Simulation summary

Calculations on Sr6IrO in P-31m (+1.6% uniaxial strain along [0001]) with PET-OMAD-S (machine-learned potential) yield an average volume per atom of 39.1 Å^3/atom.

Calculations on HfPd₄Zn in F4̄3m, no. 216 with GGA-PBEsol yield a Poisson's ratio (Voigt–Reuss–Hill average) of 0.347, a polycrystalline longitudinal sound velocity of 4.717 km/s, a transverse acoustic velocity v_T in polycrystalline form of 2.282 km/s and an elastic Debye temperature θ_D of 303.4 K.

Calculations on InGaSe₂ in P4/mmm, no. 123 with rSCAN yield a theoretical band-gap energy of 0.00 eV.

With DFT-LDA, we obtain for Pb2ZrO6 in P-3m1 (remark: doubtful: it includes the strain energy of another functional's geometry) a formation energy of -1.99 eV per atom.

Calculations on Fe7Pt in Pmmm (on the lattice of Fe7Ni) with GGA-PBEsol yield a total magnetic moment per atom of 2.08 Bohr magnetons per atom.

Calculations on NaLiNb₂S₄ in P3̄m1, no. 164 with r²SCAN yield a CBM effective mass of 0.61 m₀.

With DFT-LDA, we obtain for titanium(II) chloride in Fmm2, no. 42 (+1% equibiaxial strain in (010)) a hole effective mass (harmonic mean over directions) of 1.200 m₀, a total energy per atom referenced to zero strain of 1.808 meV/atom and a half-trace of the in-plane stress tensor (compression negative) of 1.845 GPa.

With r2SCAN+D3(BJ), we obtain for C₈H₈N₂O₂ in C2/c, no. 15 an average volume per atom of 9.0 Å^3/atom. Experiment gives it a volume of 9.38 Å³/atom (133 K, diffraction).

Calculations on AuAgZn2 in Fm-3m with HSE yield an elastic stiffness constant C44 of 61.98 GPa and a Poisson's ratio (Voigt–Reuss–Hill average) of 0.381.

With vdW-DF3-opt2, we obtain for Ca₂Ir₄GaSi₃ in P4̄m2, no. 115 a DOS near E_F (about ±0.2 eV) of 0.393 states/eV per atom.

Calculations on distrontium stannate in P4₂/ncm, no. 138 (under uniaxial strain of -1% in the [001] direction) with PET-OMAD-S+D3(BJ) (machine-learned potential) yield an average volume per atom of 14.4 Å^3/atom.

Calculations on Zr₂TaNbGe₂ in Immm, no. 71 with PET-OMAD-S (machine-learned potential) yield a formation energy of -0.73 eV per atom.